According to mBJ, CdCo2SnO6 (R3) has a computed smallest direct gap of 3.031 eV. At the PBE0 level, ZrTiO4 (I-4m2) shows a computed Eg of 4.43 eV. Measurements on ZrTiO4 (alloy, Pbcn) find a band gap of 3.65 eV (diffuse reflectance at room temperature). At the LDA level, SnGeSi₂O₈ (#10) ((001) biaxial strain, ε∥ = +1.5%, ε⊥ = 0) shows an electron band mass of 0.29 m₀. According to r2SCAN+rVV10, rhombohedral B₁₃C₂ ((101̄0) biaxial strain, ε∥ = +1.5%, ε⊥ = 0) has a computed Eg of 0.00 eV. According to MACE-MPA-0 (machine-learned potential), NbTe₄ (#124) has a compression modulus of 43 GPa. According to GGA-PBE, rutile GeO2 (P42/mnm) (+1.5% uniaxial strain along [110], other dimensions held) has an elastic strain energy of 2.474 meV atom⁻¹ and an axial stress under uniaxial loading (tensile positive) of 5.871 GPa. According to HSE06+D3(BJ), GeSn₂N₄ (#6) (2 GPa) has a computed smallest direct gap of 1.818 eV. At the SCAN level, Li₂SbNbO₆ (#148) (remark: doubtful: it includes the strain energy of another functional's geometry) shows a formation energy from the elements of -2.37 eV atom⁻¹. According to GGA-PBEsol, B2 CoGa (#221) (remark: without LO-TO splitting) has a highest-frequency Γ mode without LO–TO splitting of 245 1/cm. At the PET-OMat-S (machine-learned potential) level, K₅CuSe₃ (#189) shows a formation energy from the elements of -0.86 eV atom⁻¹. According to MACE-MPA-0 (machine-learned potential), MnFeB8 (P2/m) (+1.5% shear strain between [100] and [010]) has an elastic strain energy of 1.024 meV atom⁻¹ and a σ_shear of 3.065 GPa. At the optB88-vdW level, a sheet of Pb2SSe (remark: doubtful) shows an E_vac − E_VBM of 4.56 eV. At the GGA-PBE level, KBiHf₂O₆ (#38) (remark: doubtful) shows an electron band mass of 1.16 m₀. At the PET-OMAD-S (machine-learned potential) level, Al₂CS (#160) (+1% strain applied along the [11̄00] axis) shows an elastic strain energy of 0.881 meV atom⁻¹ and an axial stress under uniaxial loading (tensile positive) of 1.835 GPa. According to GGA-PBEsol, In₃AlN₄ (#6) (uniaxial ε_[100] = +2%, ε⊥ = 0) (remark: doubtful: the gap is so narrow that the bands may be inverted) has an electron band mass of 0.05 m₀. According to HSE, LiInSn₂O₆ (#25) has a computed smallest direct gap of 2.521 eV.